DFT results

compound, space group, case, functional, remark, result, measured
wurtzite zinc oxide, -, -, MACE-MPA-0 (machine-learned potential), -, polycrystalline shear modulus in the Voigt-Reuss-Hill approximation 40.12 GPa; Young's modulus (Voigt–Reuss–Hill average) 109.2 GPa; elastic stiffness coefficient c11 189.8 GPa; elastic stiffness coefficient c12 111.6 GPa; elastic stiffness coefficient c13 94.09 GPa; elastic stiffness coefficient c33 202.2 GPa, "shear modulus = 45.6 GPa (polycrystal, 298 K), Young's modulus = 119 GPa (ceramic, 298 K, 0.5% porosity), C11 = 209.7 GPa (zincite, single crystal, 298 K), C12 = 121.1 GPa (single crystal, 300 K), C13 = 106.1 GPa (hexagonal), C33 = 218 GPa (zincite, single crystal, 298 K)"
α-tungsten disilicide, -, +1% uniaxial strain along [001], DFT (PBEsol), -, lattice parameter a 3.198 angstrom; unit-cell parameter c 7.898 angstrom; mass per unit volume 9.866 g/cm^3; average nearest-neighbor distance ⟨d_NN⟩ 2.612 angstrom; distance from silicon to the closest atom in its first coordination shell 2.612 angstrom; largest Si–ligand distance in the first coordination shell 2.643 angstrom, "unstrained WSi2 (C11, I4/mmm): a = 3.211, c = 7.868 Å; unstrained WSi2 (C11b, I4/mmm): density = 9.9 g/cm³"
GaB3N2As2, Pmm2, -, rev-vdW-DF2, -, mass per unit volume 4.164 g/cm^3; average nearest-neighbor distance ⟨d_NN⟩ 1.639 angstrom; lattice parameter a 3.172 angstrom; length of lattice vector b 6.385 angstrom; unit-cell parameter c 5.514 angstrom; average distance from the Ga site to its 2 nearest neighbors 1.811 angstrom, -
copper aluminum oxide, P4/mmm, -, DFT-LDA, doubtful, D(E) averaged from about 0.2 eV below to about 0.2 eV above E_F 0.249 states/eV per atom, -
cadmium metastannate, Cm, -, SCAN, -, calculated band-gap energy 0.63 eV, CdSnO3 (Pnma): band gap = 3.0 eV (powder)
NaMgVO₄, Cmcm, -, rev-vdW-DF2, doubtful, effective mass of electrons 5.28 m_e, -
chalcopyrite silver indium selenide, -, "+2% biaxial strain in the (001) plane, other dimensions held", DFT (PBEsol), -, calculated band-gap energy 0.00 eV, "unstrained AgInSe2 (chalcopyrite, I-42d): band gap = 1.24 eV (direct)"
NaTiNBr, R3m, -, PET-OMat-S (machine-learned potential), without LO-TO splitting, highest-frequency Γ mode without LO–TO splitting 401 cm-1, -
ordered ZnSi₀.₂₅Ge₀.₇₅N₂, P1, -2.4% uniaxial strain along [010], DFT (PBE), -, hole effective mass (harmonic mean over directions) 1.215 m_e; elastic strain energy 4.025 meV per atom; uniaxial stress (tension positive) -4.404 GPa, -
Zn₂SnSe₂Te, P3m1, at 1.5 GPa, DFT (PBE), -, V/N 26.4 Å³/atom, -
AuPdSn2, P-3m1, on the lattice of AuCuSn2, AM05, -, D(E) averaged from about 0.2 eV below to about 0.2 eV above E_F 0.468 states/eV per atom; Fermi velocity averaged over the Fermi surface 8.057 10⁵ m/s, -
ordered Sn₀.₅Si₀.₅O₂, Cmmm, +6.75% shear strain between [001] and [010], r2SCAN meta-GGA, -, effective mass of electrons 0.30 m_e, -